According to r2SCAN+D4, cubic Na3TeF in No. 221 (+3.6% uniaxial strain along [111]) (remark: without LO-TO splitting) has an ω_max(Γ) of 234 1/cm.
According to PET-OMAD-S (machine-learned potential), orthorhombic MgS in No. 59 (remark: without LO-TO splitting) has an ω_max(Γ) of 416 1/cm. In the lab, MgS (Fm-3m) shows a highest zone-centre phonon of 240 cm⁻¹ (infrared spectroscopy).
According to PBEsol, tetragonal La2CaSiN in No. 123 (remark: without LO-TO splitting) has an ω_max(Γ) of 355 1/cm.
According to HSE06, tetragonal Pd2CuV in No. 119 (remark: without LO-TO splitting) has an ω_max(Γ) of 222 1/cm.
According to PET-OMAD-S (machine-learned potential), Mo5Ge2Si3 in P4/mmm (remark: without LO-TO splitting) has an ω_max(Γ) of 311 1/cm.
According to PET-MAD-S 1.6 (machine-learned potential), NaRhS2 in R-3m (remark: without LO-TO splitting) has an ω_max(Γ) of 352 1/cm.
According to PET-MAD-S 1.6+D3(BJ) (machine-learned potential), orthorhombic Ga2In2YN5 in No. 44 (remark: without LO-TO splitting) has an ω_max(Γ) of 665 1/cm.
According to HSE06, Mn2CoGa in F-43m (+1.2% biaxial strain in the (001) plane) (remark: without LO-TO splitting) has an ω_max(Γ) of 248 1/cm.
According to PBEsol, tetragonal Al2Sr3O6 in No. 139 (+0.8% biaxial strain in the (001) plane) (remark: without LO-TO splitting) has an ω_max(Γ) of 726 1/cm.
At the MACE-MPA-0 (machine-learned potential) level, hexagonal GaTi3 in No. 194 (on the lattice of Ti3Sn) (remark: without LO-TO splitting) shows an ω_max(Γ) of 179 1/cm.
According to r2SCAN, rocksaline MoMgN2 (remark: without LO-TO splitting) has an ω_max(Γ) of 794 1/cm.
At the PBEsol level, trigonal Ga2Au2ScCa in No. 164 (remark: without LO-TO splitting) shows an ω_max(Γ) of 222 1/cm.